Calculated properties

PBE0 run on GdNbO4 (space group No. 141) finished: atomic volume = 15.0 Å³/atom
r²SCAN run on PbAg2Se2 (space group No. 164) finished: atomic volume = 24.6 Å³/atom
GGA-PBEsol run on IrBiSe (space group P213) finished: atomic volume = 20.8 Å³/atom
r2SCAN+rVV10 run on SnPbS2 (space group Pm) finished: atomic volume = 25.0 Å³/atom
r²SCAN run on CaAu2Si2 (space group I4/mmm) finished: atomic volume = 18.8 Å³/atom; vs measured: volume = 18.70 Å³/atom (diffraction)
GGA-PBEsol run on Li2Sr2BrCl5 (space group P1) finished: atomic volume = 24.7 Å³/atom
GGA-PBEsol run on Ga2AlN3 (space group No. 119), +0.8% strain applied along the [110] axis finished: atomic volume = 11.1 Å³/atom
WC run on CaPbTi2O6 (space group Amm2) (remark: doubtful: it relaxed to a cell whose proportions differ from the given one's by over 8%) finished: atomic volume = 12.1 Å³/atom